{"compound": "monoclinic MgAg5Ga6", "space_group": "C2/m", "system": "(010) surface, 13.2 Å slab", "method": "PET-OMAD-S (machine-learned potential)", "surface formation energy [J/m²]": 0.8}
{"compound": "tetragonal WRh", "space_group": "P4/mmm", "system": "(110) surface, 5.8 Å slab", "method": "PBEsol+DMFT", "largest paramagnetic-state d-shell local moment at long times [μ_B]": 0.078, "largest instantaneous d-electron local moment [μ_B]": 1.276, "mass enhancement m*/m": 1.058}
{"compound": "trigonal Sr3Fe3Si2NbO14", "space_group": "P321", "system": "aluminum at the silicon position, 1/6 substitution", "method": "DFT-PBEsol", "remark": "not the ground state", "M_tot per cell [μ_B]": 44, "largest single-site spin moment (m_max) [μ_B]": 3.663}
{"compound": "hexagonal elemental iron (Fe)", "space_group": "P6/mmm", "method": "PBEsol+SOC", "magnetic moment per atom [μB/atom]": 0.0, "expt.": "Fe (Im-3m): saturation moment per atom = 2.22 μB (magnetization)"}
{"compound": "orthorhombic Hg6Zn5CdSe4Te8", "space_group": "Fmm2", "method": "DFT-PBEsol", "ΔH_mix relative to Hg3Zn3Se2Te4 (Pmm2) and Hg3Cd3Se2Te4 (Pmm2) [meV atom⁻¹]": 2.277}
{"compound": "monoclinic YBiO4", "space_group": "C2/c", "method": "vdW-DF-C09", "electron effective mass [m₀]": 0.32}
{"compound": "tetragonal Sc4AsTe3", "space_group": "I4/mmm", "system": "(100) surface, 14.2 Å slab", "method": "DFT (LDA)", "remark": "doubtful: it includes the strain energy of another functional's geometry", "surface formation energy [J/m²]": 0.6}
{"compound": "Cd4HgSeTe4", "space_group": "Cm", "system": "(010) surface, 9.1 Å film", "method": "hybrid DFT (HSE06)", "surface formation energy [J/m²]": 0.2}
{"compound": "ZrNb2N", "space_group": "P4/nmm", "system": "(100) surface, 9.8 Å film", "method": "hybrid DFT (HSE06)", "remark": "doubtful: it includes the strain energy of another functional's geometry", "surface formation energy [J/m²]": 2.4}
{"compound": "tetragonal BaCuSn", "space_group": "P4/nmm", "system": "(100) surface, 4.7 Å slab", "method": "PET-OMAD-S (machine-learned potential)", "surface formation energy [J/m²]": 0.6}
{"compound": "monoclinic niobium oxydibromide (NbOBr2)", "space_group": "C2", "method": "HSE06+D3", "volume per atom [Å3/atom]": 23}
{"compound": "Fr2BiF6", "system": "thin film exposing the (10-11) face, around 8 Å in thickness, indices relative to the ordered structure's axes", "method": "HISS", "density of states within about 0.2 eV of the Fermi energy [states/eV per atom]": 0.564}
{"compound": "α-Sr2VO4", "system": "sodium at the vanadium position, 1/5 substitution", "method": "DFT-PBEsol", "density of states within about 0.4 eV of the Fermi energy [states/eV per atom]": 0.258, "M_tot per cell [μ_B]": 0.000, "largest single-site spin moment (m_max) [μ_B]": 0.000}
{"compound": "MnFe2PtNi4", "space_group": "Amm2", "method": "DFT-PBEsol", "magnetic moment per atom [μB/atom]": 1.4}
{"compound": "Zr2CuZn6", "system": "thin film exposing the (0001) face, around 11 Å in thickness, indices relative to the ordered structure's axes", "method": "hybrid DFT (HSE06)", "calculated E_g [eV]": 0.0}
{"compound": "tetragonal HfTaGe", "space_group": "I4/mmm", "method": "SOGGA", "calculated E_g [eV]": 0.0}
{"compound": "CrB-type vanadium monoboride", "space_group": "Cmcm", "system": "(100) surface, 4.5 Å slab", "method": "hybrid DFT (HSE06)", "calculated E_g [eV]": 0.0, "expt.": "bulk VB (Cmcm): band gap = 0 eV (metallic, no gap)"}
{"compound": "trigonal TiMn2S6", "space_group": "P-3m1", "system": "neutral missing sulfur atom (site 2 of 3), supercell size: 36 atoms", "method": "rVV10", "remark": "doubtful: the moment doesn't fit the electron count, so bands are partly filled on this k-mesh", "density of states within about 0.4 eV of the Fermi energy [states/eV per atom]": 0.453, "DOS spin polarization near E_F [%]": -31.34, "M_tot per cell [μ_B]": 23.82, "largest single-site spin moment (m_max) [μ_B]": 2.881}
{"compound": "Mg2Pd3Sn", "space_group": "P-3m1", "method": "HSE03", "calculated E_g [eV]": 0.0}
{"compound": "orthorhombic Pd3Ge", "space_group": "Pnma", "system": "(010) surface, 3.9 Å slab", "method": "DFT (r2SCAN)", "work function [eV]": 4.5}
{"compound": "monoclinic Y3Ru4Sb", "space_group": "C2/m", "method": "WC", "density of states within about 0.4 eV of the Fermi energy [states/eV per atom]": 0.626}
{"compound": "trigonal Mg9Zr3ZnCu23", "space_group": "P31m", "method": "hybrid DFT (HSE06)", "density of states within about 0.4 eV of the Fermi energy [states/eV per atom]": 0.345}
{"compound": "monoclinic indium orthoniobate (InNbO4)", "space_group": "P2/c", "method": "r²SCAN+rVV10", "remark": "doubtful: it includes the strain energy of another functional's geometry", "formation energy from the elements [eV atom⁻¹]": -2.5}
{"compound": "WAl4", "space_group": "P1", "method": "DFT (r2SCAN)", "a [Å]": 5.201, "b lattice parameter [Å]": 5.243, "c-axis length [Å]": 9.224}
{"compound": "CaLa5S8", "space_group": "I-4", "system": "Zr substituting for La (site 1 of 2), 1 in 10", "method": "DFT-PBEsol", "energy of substitution [eV]": 2.1}
{"compound": "tetragonal disilicon carbide (Si2C)", "space_group": "I-4m2", "system": "(100) surface, 9.7 Å slab", "method": "non-SCC DFTB (tight binding)", "surface formation energy [J/m²]": 1.5}
{"compound": "orthorhombic CaLaNiCu", "space_group": "Amm2", "system": "(010) surface, 3.9 Å slab", "method": "vdW-DF-cx", "calculated E_g [eV]": 0.0}
{"compound": "hexagonal TiNbAlN", "space_group": "P-6m2", "system": "neutral titanium interstitial, supercell size: 32 atoms", "method": "r²SCAN+SOC", "density of states within about 0.4 eV of the Fermi energy [states/eV per atom]": 0.478}
{"compound": "Ga3Al3AsSb5", "space_group": "Pm", "system": "In substituting for Ga (site 1 of 3), 1 in 6", "method": "DFT (LDA)", "remark": "doubtful: it includes the strain energy of another functional's geometry", "energy of substitution [eV]": 0.1}
{"compound": "cubic copper palladium nitride (PdCu3N)", "space_group": "Pm-3m", "system": "platinum at the palladium position, 1/8 substitution", "method": "DFT (r2SCAN)", "energy of substitution [eV]": 0.3}
{"compound": "rhombohedral Zr2S3", "space_group": "R-3", "system": "hafnium at the zirconium position (site 2 of 3), 1/16 substitution", "method": "DFT (LDA)", "remark": "doubtful: it includes the strain energy of another functional's geometry", "energy of substitution [eV]": 0.2}
{"compound": "Mg2Cr2O7", "system": "thin film exposing the (110) face, around 15 Å in thickness, indices relative to the ordered structure's axes", "method": "DFT-PBEsol", "magnetic moment per atom [μB/atom]": 0.2}